DFT results

cubic NiPtScSn [No. 216] / vdW-DF3-opt1 / theoretical band gap 0.00 eV
trigonal Al3AsInN3 [No. 156] / HSE06 (remark: without LO-TO splitting) / highest optical phonon frequency at Γ 727 1/cm
monoclinic Cd2P3SbSn2 [No. 5], +1.5% biaxial strain parallel to (010) / r2SCAN / lowest optical-branch frequency at the BZ center (negative for an imaginary mode) 52.19 1/cm
monoclinic ordered Al0.5In0.5P [No. 8] / r2SCAN / density ρ 3.687 g/cc / avg. NN distance rNN 2.414 Å / a-axis lattice constant 14.89 Å / cell parameter along the b axis 4.007 Å / c 6.947 Å / conventional unit cell angle β 117.7 °
tetragonal InNb2Ru3 [No. 123] / HISS+SOC / theoretical band gap 0.00 eV
Ba2TiSnS6 [R-3] / LDA / polycrystalline shear wave velocity 2.251 km s⁻¹ / elastic Debye temperature θD 265.9 K
orthorhombic OSY [No. 64] / PBEsol / volume per atom 16.1 A^3/atom
Mo3Al5 [Cmmm], on the lattice of Ta3Al5 / r2SCAN / avg. NN distance rNN 2.721 Å / average nearest-neighbor distance at the 12-coordinate Mo site 2.854 Å
rhombohedral AlCuSr2 [No. 160] / r2SCAN / theoretical band gap 0.00 eV
trigonal Be2Cd2STe3 [No. 156] / PET-MAD-S 1.6 (machine-learned potential) / formation energy per atom -0.44 eV per atom
cubic AlCo2Si [No. 225] / PBEsol / formation energy per atom -0.63 eV per atom
Ba4Si2Se3S5 [P1] / PBEsol / me* 0.55 m_0
rhombohedral BaF6V [No. 166] / HSE06 (remark: without LO-TO splitting) / highest optical phonon frequency at Γ 632 1/cm
tetragonal ordered Si0.125Ge0.875 [No. 121] / BEEF-vdW / volume per atom 23.7 A^3/atom
MAX-phase CGaMo2, (0001)-plane biaxial strain: +2%, cell clamped out of plane / PBEsol / mean density of states in a window of roughly ±0.2 eV centred on EF 0.592 states/eV per atom / strain energy 13.43 meV atom⁻¹ / ⟨σ∥⟩ (tension positive) 7.868 GPa
monoclinic Cd4Mg2SSeTe4 [No. 5] / PET-OMAD-S (machine-learned potential) / bulk modulus 48 GPa
rhombohedral As7BGa5In [No. 160], uniaxial strain ∥ [0001]: -3% / r2SCAN+rVV10 / strain energy 9.844 meV atom⁻¹ / uniaxial stress (tension positive) -4.727 GPa
hexagonal BaGeP [No. 187] / HSE03 / mean density of states in a window of roughly ±0.2 eV centred on EF 0.386 states/eV per atom / average vF 7.299 10⁵ m/s
cubic MgRu4Zr [No. 216] / AM05 / mean density of states in a window of roughly ±0.2 eV centred on EF 1.139 states/eV per atom
CdAlSbS [R3m] / r2SCAN / lowest optical-branch frequency at the BZ center (negative for an imaginary mode) 49.19 1/cm
tetragonal CGe2 [No. 119] / r2SCAN / volume per atom 15.1 A^3/atom
rhombohedral BrIP2Sr4 [No. 166] / r2SCAN / lowest optical-branch frequency at the BZ center (negative for an imaginary mode) 38.93 1/cm / average high-frequency dielectric constant 4.958 / long-wavelength refractive index n∞ averaged over polarisation directions 2.227
orthorhombic AsGaOZn [No. 29] / HSE06 (remark: without LO-TO splitting) / highest optical phonon frequency at Γ 494 1/cm
cubic AgCl6CsFrGa [No. 216] / HSE06 / theoretical band gap 2.40 eV
tetragonal CdCl2Tl2 [No. 139] / PBEsol (remark: without LO-TO splitting) / highest optical phonon frequency at Γ 151 1/cm
Ba2LaZrO6 [C2/m] / PET-MAD-S 1.6 (machine-learned potential) / volume per atom 16.8 A^3/atom
tetragonal Mg6O7Zn [No. 139], +1.6% biaxial strain parallel to (110) / PET-OMAD-S (machine-learned potential) / strain energy 4.429 meV atom⁻¹ / ⟨σ∥⟩ (tension positive) 4.525 GPa
monoclinic Ag3BiSe4 [No. 12] / MACE-MPA-0 (machine-learned potential) / formation energy per atom -0.15 eV per atom
trigonal CCuNb2S2 [No. 156], under 7.5 GPa / AM05 / mean density of states in a window of roughly ±0.2 eV centred on EF 0.275 states/eV per atom
M'-lutetium tantalate [No. 13] / r2SCAN / low-frequency dielectric constant 18.0 [lab value: static permittivity 16.2 (M'-type fergusonite, P2/a, ceramic, 300 K, infrared reflectivity fit)]
monoclinic FScSe [No. 12], +2.25% biaxial strain parallel to (001) / MACE-MPA-0+D3(BJ) (machine-learned potential) / strain energy 7.222 meV atom⁻¹ / ⟨σ∥⟩ (tension positive) 2.828 GPa
tetragonal PPt5Si [No. 123] / PET-OMat-S (machine-learned potential) (remark: without LO-TO splitting) / highest optical phonon frequency at Γ 358 1/cm